* PbSnMnZr$_6$ (P-6): r²SCAN mass density 7.864 g/cm³, mean nearest-neighbour (NN) spacing 2.839 Å, lattice constant a 8.034 Å, c-axis length 3.507 Å, average nearest-neighbor distance around Sn (CN = 11) 3.132 Å, average nearest-neighbor distance around Pb (CN = 11) 3.170 Å
* BeRbI$_3$ (C2/m): PBEsol (remark: without LO-TO splitting) maximum zone-center phonon frequency (no LO-TO splitting) 469 cm-1
* Cu5Al (P-62m), (10-10) surface, 11.5 Å film: PBEsol E$_{vac}$ − E$_F$ 4.55 eV
* KScS2 (R-3m), (11-20) surface, 3.8 Å film: r²SCAN computed E$_{gap}$ 3.20 eV
* InZn$_2$La$_2$ (100) (P4/mbm), t$_{film}$ = 7.2 Å: r²SCAN mean nearest-neighbour (NN) spacing 2.844 Å, slab thickness between the outermost nuclei 5.891 Å, separation of the closest pair of atoms 2.548 Å
* Al$_2$Ru$_3$Ta (110) (P4/mmm), t$_{film}$ = 4.3 Å: rVV10 computed E$_{gap}$ 0.00 eV
* Ag$_2$SrGeS$_4$ (I222), sodium incorporated on the silver sublattice, substituted fraction x = 1/8: WC computed largest eigenvalue gap in the neighborhood of the Fermi level 0.657 eV, computed HOMO-LUMO gap 0.657 eV; vs experiment: undoped Ag2SrGeS4 (tetragonal Ag2BaGeS4 type, I-42m): band gap = 1.73 eV (powder, diffuse reflectance)
* rutile VO$_2$ (101), t$_{film}$ = 7.2 Å: HSE03 (remark: doubtful: it includes the strain energy of another functional's geometry) specific surface energy 0.87 J m-2
* RhTi$_2$ (I4/mmm), sodium incorporated on the rhodium sublattice, substituted fraction x = 1/9: optPBE-vdW density of states within about 0.4 eV of the Fermi energy 0.728 states/eV per atom
* TiAu4 (C2/m), Ge substituting for Au, 1 in 24: r2SCAN+SOC (remark: doubtful: it includes the strain energy of another functional's geometry) substitutional energy 1.39 eV
* Ag$_5$Ti (P4/mmm): optB88-vdW density of states within about 0.4 eV of the Fermi energy 0.654 states/eV per atom
* BiTl$_2$ScS$_4$ (P2/m), chlorine incorporated on the sulfur sublattice (6-fold site), substituted fraction x = 1/16: r²SCAN substitutional energy -0.01 eV
* Co$_3$Fe$_4$ (0001) (R-3m), t$_{film}$ = 5.7 Å: v2-sregTM net spin moment 2.41 Bohr magnetons per atom
* CaMg2Cu4 (I4/mmm), (100) surface, 9.9 Å film: PBEsol E$_{vac}$ − E$_F$ 4.07 eV
* La$_5$Se$_4$S (I4/mmm): HSE06 computed E$_{gap}$ 0.00 eV
* Ti9VSi6 (P312), neutral O interstitial, 32-atom cell, from the pure elements: PBEsol defect formation enthalpy ΔH$_f$ -5.74 eV
* Ga$_2$Te$_2$BrI (Cm), neutral helium at an interstitial site, 36-atom supercell: HSE06+D3(BJ) computed largest eigenvalue gap in the neighborhood of the Fermi level 1.767 eV, computed HOMO-LUMO gap 1.767 eV
* Sn$_2$PbTe$_3$ (100) (Immm), t$_{film}$ = 9.0 Å: WC (remark: doubtful: it includes the strain energy of another functional's geometry) specific surface energy 0.35 J m-2
* Al$_3$Ga$_2$PAs$_4$ (Imm2): r²SCAN volume per atom 22.3 A^3/atom
* ZnTiSiO5 (Cc), Al substituting for Zn, 1 in 4: DD-r2SCANH (remark: doubtful) computed largest eigenvalue gap in the neighborhood of the Fermi level 3.224 eV
* Ga6Te5Se (Cm), sheet, 1 layer: TASK computed E$_{gap}$ 2.31 eV
* Mo$_3$WSe$_7$Te (Pm): evGW0@PBEsol computed largest eigenvalue gap in the neighborhood of the Fermi level 1.216 eV, computed HOMO-LUMO gap 1.216 eV
* Ac4CoCl5 (Immm), (100) surface, 4.0 Å film: r2SCAN+rVV10 E$_{vac}$ − E$_{CBM}$ 2.51 eV
* InScY$_2$N$_4$ (R3m), silicon incorporated on the indium sublattice, substituted fraction x = 1/4: PBEsol substitutional energy -0.48 eV
* SnS$_2$ (R-3m), 2D sheet, 1-layer-thick film: HSE06+D3 VBM depth below vacuum 7.40 eV; vs experiment: SnS2 (P-3m1): ionisation energy = 6.44 eV (single crystal, 300 K, slight surface contamination, possible band bending, XPS)
* LiNbO3-type SnZnO$_3$, tungsten incorporated on the zinc sublattice, substituted fraction x = 1/8: HSE12s (remark: doubtful: the moment doesn't fit the electron count, so bands are partly filled on this k-mesh) computed largest eigenvalue gap in the neighborhood of the Fermi level 3.217 eV, computed HOMO-LUMO gap 0.000 eV, total magnetic moment per cell 3 μ_B, largest local spin magnetic moment μ$_{spin}$ 1.695 μ_B; vs experiment: undoped SnZnO3 (R3c): band gap = 3.4 eV
* MoNbTaP$_3$ (010) (Amm2), t$_{film}$ = 4.9 Å: r²SCAN (remark: doubtful: the cells may differ in a second way, such as a distortion that only some of them made, so their differences needn't come from the stated change) specific surface energy 2.35 J m-2
* Sc$_5$GeS$_4$ (100) (I4/m), t$_{film}$ = 8.2 Å: HSE06 computed E$_{gap}$ 0.00 eV
* NiNb$_2$ (101) (I4/mcm), t$_{film}$ = 11.4 Å: vdW-DF3-opt1 density of states within about 0.2 eV of the Fermi energy 1.187 states/eV per atom
* alpha-V$_2$Zn$_3$O$_8$, gold incorporated on the zinc sublattice (site 2 of 2), substituted fraction x = 1/6: HSE06 computed largest eigenvalue gap in the neighborhood of the Fermi level 1.812 eV, computed HOMO-LUMO gap 1.812 eV, total magnetic moment per cell 1 μ_B, largest local spin magnetic moment μ$_{spin}$ 0.554 μ_B; vs experiment: undoped V2Zn3O8 (Cmce): band gap = 2.96 eV (powder, UV-vis absorption edge with integrating sphere)
* TlK$_2$Br$_3$ (Immm): SevenNet-0 (machine-learned potential) volume per atom 38.0 A^3/atom
* Sr2Au3Ag (Cm), (010) surface, 9.4 Å film: v2-sregTM density of states within about 0.2 eV of the Fermi energy 0.403 states/eV per atom